Task: estimate the GGA-PBE result for ErFe4Si2 in Pnnm, orthorhombic.
Answer: a-axis length 6.774 Å, lattice parameter b 14.54 Å and unit-cell parameter c 3.807 Å

Q: What does rVV10 give for AgNO2 in Imm2, orthorhombic (uniaxial strain ∥ [100]: +2.4%)?
A: The electron effective mass is 1.70 m_0.

Task: estimate the GGA-PBEsol result for MgCd4O5 in Cm, monoclinic.
Answer: shortest center-to-vertex distance in the O coordination polyhedron 1.972 Å and distance from O to its farthest first-shell neighbor 2.194 Å

Q: What does LAK give for Sr2VTaO6 in P4/mmm, tetragonal?
A: The computed energy gap is 0.00 eV.

Q: What does GGA-PBEsol give for a nanosheet of WMo2S4TeSe?
A: The a-axis length is 3.226 Å, the lattice parameter b is 16.62 Å, the mean nearest-neighbour distance is 2.435 Å and the thickness d from the bottommost to the topmost atom is 3.700 Å.

Task: estimate the DFT-LDA result for B2 WMo (uniaxial strain ∥ [111]: -4.5%).
Answer: DOS near EF (about ±0.2 eV) 0.520 states/eV per atom, elastic strain energy 38.19 meV/atom and axial stress under uniaxial loading (tensile positive) -18.80 GPa

Q: What does MACE-MPA-0 (machine-learned potential) give for AuIn2Sn2 in Aea2, orthorhombic (+1.5% equibiaxial strain in (001))?
A: The elastic strain energy is 1.575 meV/atom and the mean in-plane stress σ∥ (positive = tensile) is 0.638 GPa.

Q: What does GGA-PBE give for zinc-blende CuCl (remark: without LO-TO splitting)?
A: The highest Γ-point phonon frequency is 133 1/cm.
In experiments on it, the highest zone-centre phonon is 166 cm⁻¹ (4.2 K, inelastic neutron scattering).

Task: estimate the GGA-PBE result for Al2AsP in P2_1/m, monoclinic (remark: doubtful).
Answer: electron effective mass 0.20 m_0

Q: What does GLLB-SC give for Bi2TeSe in P3m1, trigonal (remark: doubtful: the gap is so narrow that the bands may be inverted)?
A: The electron effective mass is 0.25 m_0.

Q: What does GGA-PBE give for Hf2ZrMoN4 in P4mm, tetragonal?
A: The DOS near EF (about ±0.2 eV) is 0.477 states/eV per atom.

Task: estimate the GGA-PBE result for HfZrCu2Si4 in P4mm, tetragonal (+1% equibiaxial strain in (001)).
Answer: a-axis length 3.737 Å, unit-cell parameter c 8.952 Å, ρ 6.763 g/cm3, mean nearest-neighbour distance 2.566 Å, shortest center-to-vertex distance in the Hf coordination polyhedron 2.761 Å and distance from Hf to its farthest first-shell neighbor 3.000 Å

Task: estimate the r2SCAN+D3(BJ) result for NaCl-type InTe (remark: doubtful: it includes the strain energy of another functional's geometry).
Answer: total energy with respect to the P-6m2 structure 49.70 meV/atom

Task: estimate the PET-OMat-S (machine-learned potential) result for PtNi3Si4 in Pm, monoclinic (under 5 GPa pressure).
Answer: mean atomic volume 12.6 A^3/atom

Task: estimate the Stillinger-Weber (force field) result for Cd2SeS in P-4m2 (+2% uniaxial strain along [100], other dimensions held).
Answer: elastic strain energy 3.431 meV/atom and axial stress under uniaxial loading (tensile positive) 2.066 GPa

Task: estimate the PET-OMAD-S (machine-learned potential) result for ZrHfSi2 in Pmmm.
Answer: mean atomic volume 17.3 A^3/atom

Task: estimate the GGA-PBEsol result for half-Heusler ScPdSb in F-43m, cubic.
Answer: Hill-averaged Poisson ratio 0.301, isotropic aggregate VP 4.962 km s⁻¹, speed of sound (shear waves, polycrystal) 2.646 km s⁻¹ and Debye temperature derived from elastic moduli 320.2 K

Task: estimate the GGA-PBEsol result for Co3PtSi4 in R3, rhombohedral.
Answer: DOS near EF (about ±0.2 eV) 0.438 states/eV per atom

Q: What does GGA-PBE give for rock-salt BaTe?
A: The a-axis length is 7.089 Å, the ρ is 4.940 g/cm3 and the mean nearest-neighbour distance is 3.544 Å.
In experiments on BaTe (Fm-3m), a = 6.99 Å (powder, X-ray diffraction) and the density is 5.13 g/cm³ (298 K).

Task: estimate the DFT-LDA result for cubic CaMnO3 (remark: not the ground state).
Answer: ρ 4.760 g/cm3, mean nearest-neighbour distance 1.993 Å, a-axis length 3.681 Å and shortest Mn–X distance (X any atom) 1.841 Å

Task: estimate the CHGNet 0.3.0 (machine-learned potential) result for rock-salt TaC.
Answer: mean atomic volume 11.3 A^3/atom
Measurements on TaC (Fm-3m) find a volume of 11.04 Å³/atom (diffraction).

Q: What does HSE06@PBE give for Sr2CaMoO6 in Fm-3m?
A: The computed minimum direct energy gap is 4.000 eV.
Experimentally, Sr2CaMoO6 (P21/c) has a band gap of 2.7 eV (powder, diffuse reflectance).

Q: What does PET-OMat-S (machine-learned potential) give for WCrO6 in P4/mmm, tetragonal (remark: without LO-TO splitting)?
A: The highest Γ-point phonon frequency is 692 1/cm.

Q: What does GGA-PBEsol give for hcp Au (initially HCP)?
A: The DOS near EF (about ±0.2 eV) is 0.298 states/eV per atom and the avg. Fermi velocity vF is 12.91 10⁵ m/s.

Q: What does GGA-PBE give for TiSiO4 in Cmmm, orthorhombic (remark: without LO-TO splitting)?
A: The highest Γ-point phonon frequency is 827 1/cm.

Q: What does GGA-PBEsol give for ilmenite-type MgSiO3 (uniaxial strain ∥ [0001]: -1%)?
A: The a-axis length is 4.753 Å, the unit-cell parameter c is 13.45 Å, the ρ is 3.800 g/cm3, the mean nearest-neighbour distance is 1.815 Å, the shortest center-to-vertex distance in the Si coordination polyhedron is 1.770 Å and the distance from Si to its farthest first-shell neighbor is 1.832 Å.
In the lab, unstrained MgSiO3 (akimotoite (ilmenite type), R-3) shows a = 4.736, c = 13.55 Å (298 K). In the lab, unstrained MgSiO3 (akimotoite, R-3) shows a density of 3.8 g/cm³.

Task: estimate the GFN1-xTB (tight binding) result for Mo3ReS8 in P-6m2, hexagonal (remark: doubtful: it relaxed to a cell whose proportions differ from the given one's by over 8%).
Answer: mean atomic volume 17.7 A^3/atom

Task: estimate the PBE0@PBE result for a sheet of Bi5SbSeTe8 (-0.75% uniaxial strain along a shortest lattice vector).
Answer: E_vac − E_VBM 5.77 eV

Task: estimate the GGA-PBEsol result for Ca2SiO4 in P21/c.
Answer: electron effective mass 0.47 m_0

Q: What does GGA-PBE give for Sc6InN7 in R-3m, rhombohedral (under uniaxial strain of +2.25% in the [11-20] direction, other dimensions fixed)?
A: The mean nearest-neighbour distance is 2.266 Å, the shortest center-to-vertex distance in the Sc coordination polyhedron is 2.248 Å and the distance from Sc to its farthest first-shell neighbor is 2.301 Å.

Task: estimate the r2SCAN+D3(BJ) result for wurtzite CdS in P63mc.
Answer: electron effective mass 0.16 m_0
Measurements on it find an electron mass of 0.21 m_e (wurtzite, 300 K).

Task: estimate the GGA-PBE result for MnP-type ZrTe (uniaxial strain ∥ [100]: -0.5%).
Answer: a-axis length 7.372 Å, lattice parameter b 3.792 Å, unit-cell parameter c 7.020 Å, ρ 7.406 g/cm3, mean nearest-neighbour distance 2.877 Å and shortest center-to-vertex distance in the Zr coordination polyhedron 2.877 Å
Experimentally, ZrTe (Pnma) has a = 7.391, b = 3.772, c = 6.943 Å (293 K, diffraction, on the paper's own axes).